First-principles data

We ran DFT (r2SCAN) on Sr2Ir2AlSi (P4mm) and found that its calculated band gap is 0.00 eV.

We ran r2SCAN+D3(BJ)-ATM on ZrPdZnIn (Imm2) and found that its calculated band gap is 0.00 eV.

When BiFeB2O6 (R-3) is calculated with hybrid DFT (HSE06) (remark: not the ground state), the calculated band gap is 2.96 eV.

We ran HISS+SOC on Pb2Ge2S3Se (R-3m) and found that its calculated band gap is 0.34 eV.

We ran SCAN on HfPtSi (F-43m) (uniaxial [001] strain of -1%) and found that its calculated band gap is 1.57 eV.

We ran hybrid DFT (HSE06) on Pb2CdSnSe4 (R3m) (-1.6% uniaxial strain along [0001]) and found that its calculated band gap is 0.61 eV.

When Sc2GaAlN4 (P2/m) is calculated with evGW@r2SCAN, the calculated band gap is 2.72 eV.

When PtTe2 (P-3m1) (uniaxial [11-20] strain of -1%) is calculated with HSE12+SOC, the calculated band gap is 0.00 eV. As measured, PtTe2 (layered 1T, P-3m1) has a band gap of 0.5 eV (monolayer, scanning tunneling spectroscopy).